Calculated properties

* In2Li2SiSe6 (Cc): r²SCAN+rVV10 average volume per atom 25 Å³/atom [experiment: volume = 25.07 Å³/atom (296 K, diffraction)]
* Tb2Mo2C3 (C2/m): DFT-r2SCAN E_f -0.4 eV atom⁻¹